Calculated properties

Within GGA-PBEsol, ZrRuMnAl in F4̄3m, No. 216 (+0.8% uniaxial strain along [001]) is found to have a volume of 14.8 Å³/atom.

Within r²SCAN, CoCu₄Sn₇ in Cmm2, No. 35 is found to have a volume of 19.6 Å³/atom.

PbTiSe3 in Amm2 was studied in MACE-MPA-0 (machine-learned potential), where its volume equals 27.6 Å³/atom.

stannite Cu2HgSiTe4 in I-42m (+2% uniaxial strain along [100]) was studied in GGA-PBEsol, where its volume equals 27.5 Å³/atom.

Co₂TaSi₂ in I4/mmm, No. 139 (+2.4% biaxial strain in the (100) plane) was studied in GGA-PBEsol, where its volume equals 12.7 Å³/atom.

Within SevenNet-l3i5 (machine-learned potential), Ba2SO in Pmma (P2/m order with 50% unlike pairs) is found to have a volume of 27.1 Å³/atom.

Within PET-MAD-S 1.6 (machine-learned potential), Nb4O5 in P42/nmc (+1.2% biaxial strain in the (100) plane) is found to have a volume of 12.0 Å³/atom. Experiment gives unstrained Nb4O5 (P42/nmc) a volume of 11.83 Å³/atom (diffraction).

Within PET-OMAD-S (machine-learned potential), InGa₃P₂As₂ in R3m, No. 160 is found to have a volume of 22.7 Å³/atom.